Calculated properties

| compound | space group | case | method | result | expt. |
|---|---|---|---|---|---|
| CoGePtSi | Pm, No. 6 | ε_biax = +1.5% in the (100) plane | DFT-PBEsol | longest Si bond length in the first coordination shell 2.785 Å; relative change in the (100) interplanar spacing -1.203 % | - |
| hexagonal-diamond Ge | - | - | Tersoff (force field) | mean atomic volume 22.6 Å³ per atom | Ge (Fd-3m): volume = 22.64 Å³/atom (298 K, diffraction) |